Computed values

Q: What does LDA give for a neutral cobalt vacancy (V$_{\mathrm{Co}}$) in Ru$_{2}$CoNiAl$_{4}$ (space group #123) (32-atom cell) (remark: doubtful: the average over energy may be far from the value at the Fermi level itself, and can even change the other way)?
A: The DOS within ~0.4 eV of E$_{F}$ is 0.341 states/eV per atom.

Q: What does r2SCAN give for lead replacing aluminum (Pb$_{\mathrm{Al}}$) (8-fold site) in RhCo$_{2}$NiAl$_{4}$ (space group #166) (3.57% Pb)?
A: The DOS within ~0.4 eV of E$_{F}$ is 0.266 states/eV per atom, the spin polarisation in the vicinity of the Fermi level is 27.03 %, the total magnetic moment per cell is 13.65 Bohr magnetons and the largest on-site spin moment is 1.033 Bohr magnetons.

Task: estimate the GAM result for Ca$_{8}$Mg$_{3}$Zn$_{3}$ (space group #38).
Answer: DOS within ~0.4 eV of E$_{F}$ 0.762 states/eV per atom

Q: What does r2SCAN+SOC give for InBiS$_{2}$(010) (space group #12) (7.4 Å film) (remark: doubtful: it includes the strain energy of another functional's geometry)?
A: The E$_{surf}$ is 0.30 J/m².

Task: estimate the HSE06 result for a neutral B interstitial in Mo8Ga40Ge (space group R-3) (49-atom cell, from the pure elements) (remark: doubtful: it includes the strain energy of another functional's geometry).
Answer: defect formation enthalpy ΔH$_{f}$ 0.88 eV

Q: What does HSE06 give for the (110) surface of Y4AgIn (space group P4/mmm) (5.0 Å film)?
A: The work function is 3.10 eV.

Task: estimate the r2SCAN result for neutral oxygen at an interstitial site (O$_{\mathrm{i}}$) in Li$_{6}$AsSb (space group #187) (24-atom cell, from the pure elements) (remark: doubtful: it includes the strain energy of another functional's geometry).
Answer: defect formation enthalpy ΔH$_{f}$ -2.58 eV

Task: estimate the r2SCAN+rVV10 result for a neutral sulfur vacancy (V$_{\mathrm{S}}$) (next to 1 Pt and 2 Ti) in TiPtS$_{2}$Se$_{2}$ (space group #6) (24-atom cell) (remark: doubtful: the cells may differ in a second way, such as a distortion that only some of them made, so their differences needn't come from the stated change).
Answer: average nearest-neighbor outward relaxation at the defect site 0.387 angstrom

Q: What does r2SCAN give for a neutral phosphorus vacancy (V$_{\mathrm{P}}$) (8-fold site) in Zr$_{3}$Pd$_{4}$P$_{4}$ (space group #71) (33-atom cell)?
A: The largest host-atom relaxation distance is 0.696 angstrom.

Task: estimate the MACE-MPA-0 (machine-learned potential) result for a neutral Mg vacancy (next to 3 Se and 1 Te) in MgCd3Se2Te2 (space group P3m1) (48-atom cell, from the pure elements).
Answer: defect formation enthalpy ΔH$_{f}$ 2.80 eV

Q: What does PBEsol+DMFT give for zinc replacing cobalt (Zn$_{\mathrm{Co}}$) (site 3 of 4) in Rh$_{3}$Co$_{7}$ (space group #187) (14.3% Zn)?
A: The maximum dynamically screened moment of a d shell in the paramagnetic state is 0.934 Bohr magnetons and the max. d-shell μ$_{inst}$ is 1.681 Bohr magnetons.

Task: estimate the HSE06 result for double perovskite Sr$_{2}$ScNbO$_{6}$(010) (space group #14) (11.4 Å film).
Answer: mean nearest-neighbour distance 2.044 angstrom, film thickness t from the outermost nuclear positions 10.47 angstrom and shortest interatomic distance d$_{min}$ 1.830 angstrom

Q: What does r2SCAN give for Sn$_{2}$GeSi (space group #40)?
A: The ΔH$_{f}$ is 0.14 eV/atom.

Task: estimate the r2SCAN result for CoNi3B4 (space group Cm).
Answer: cell volume per atom 7.8 Å³ per atom

Q: What does HSE06 give for Ag$_{2}$HgGeSSe$_{3}$ (space group #8)?
A: The calculated direct gap E$_{g}$,dir is 0.690 eV.

Q: What does r2SCAN give for CoPt(11$\bar{2}$0) (space group #160) (4.0 Å film)?
A: The DOS within ~0.2 eV of E$_{F}$ is 0.792 states/eV per atom, the spin polarisation in the vicinity of the Fermi level is -56.22 % and the largest on-site spin moment is 2.225 Bohr magnetons.

Q: What does PBEsol give for La4SbSe3 (space group Pmmm)?
A: The DOS within ~0.4 eV of E$_{F}$ is 0.547 states/eV per atom.

Q: What does DD-r2SCANH give for La$_{2}$TaNbO$_{8}$ (space group #3)?
A: The calculated widest DOS gap near the Fermi level E$_{F}$ is 5.763 eV and the calculated ε(lowest unoccupied) − ε(highest occupied) is 5.763 eV.

Q: What does PBEsol give for a neutral germanium-on-silicon antisite defect (Ge$_{\mathrm{Si}}$) (site 3 of 4) in Si$_{4}$GeSn$_{3}$ (space group #156) (32-atom cell)?
A: The DOS within ~0.4 eV of E$_{F}$ is 0.061 states/eV per atom.

Task: estimate the r2SCAN result for Nb2Pt (space group P4/nmm).
Answer: calculated bandgap energy 0.00 eV
Experiment gives Nb2Pt (P42/mnm) a band gap of 0 eV (a metal, no gap).

Q: What does HISS give for LaPt$_{2}$Ga(11$\bar{2}$0) (space group #194) (10.9 Å film)?
A: The work function is 3.70 eV.

Task: estimate the DD-r2SCANH result for lead replacing copper (Pb$_{\mathrm{Cu}}$) in chalcopyrite CuBS$_{2}$ (10% Pb).
Answer: calculated widest DOS gap near the Fermi level E$_{F}$ 1.852 eV and calculated ε(lowest unoccupied) − ε(highest occupied) 0.000 eV
In the lab, CuBS2 (I-42d) shows an optical gap of 3.61 eV (at an unstated temperature, by diffuse reflectance, on a powder).

Q: What does MS1 give for Pt$_{2}$TeSe$_{3}$ (space group #26) (remark: doubtful: it includes the strain energy of another functional's geometry)?
A: The ΔH$_{f}$ is -0.33 eV/atom.

Task: estimate the r2SCAN result for Ca2SrFeO6 (space group I4/m).
Answer: largest on-site spin moment 2.516 Bohr magnetons

Q: What does PBEsol give for Ta$_{5}$Mo$_{2}$(101) (space group #139) (9.6 Å film)?
A: The work function is 3.97 eV.

Q: What does HSE06 give for yttrium replacing hafnium (Y$_{\mathrm{Hf}}$) in HfO$_{2}$ (space group #29) (6.25% Y)?
A: The calculated widest DOS gap near the Fermi level E$_{F}$ is 5.552 eV, the calculated ε(lowest unoccupied) − ε(highest occupied) is 0.113 eV, the total magnetic moment per cell is 1 Bohr magnetons and the largest on-site spin moment is 0.281 Bohr magnetons.
Measurements on undoped HfO2 (phase not stated) find a band gap of 6.07 eV.

Task: estimate the r2SCAN result for A15 Mo3Ge (space group Pm-3n).
Answer: cell parameter a 4.933 angstrom
As measured, it has a = 4.933 Å (A15).

Task: estimate the r2SCAN result for the (110) surface of AgAt (space group F-43m) (11.7 Å film).
Answer: mean nearest-neighbour distance 2.904 angstrom, film thickness t from the outermost nuclear positions 9.269 angstrom and shortest interatomic distance d$_{min}$ 2.866 angstrom

Q: What does PBEsol give for the (110) surface of IrCoPtAl (space group P4mm) (3.9 Å film)?
A: The net magnetic moment μ is 0.52 μB per atom.

Task: estimate the PBEsol result for MoN2 (space group P-6m2).
Answer: cell volume per atom 9.3 Å³ per atom

Q: What does PBEsol give for a neutral scandium vacancy (V$_{\mathrm{Sc}}$) in ScFeZn$_{4}$ (space group #216) (24-atom cell, from the pure elements)?
A: The defect formation enthalpy ΔH$_{f}$ is 3.16 eV.

Task: estimate the r2SCAN+SOC result for HfTiIr4Ga2 (space group Cmmm).
Answer: ΔH$_{f}$ -0.85 eV/atom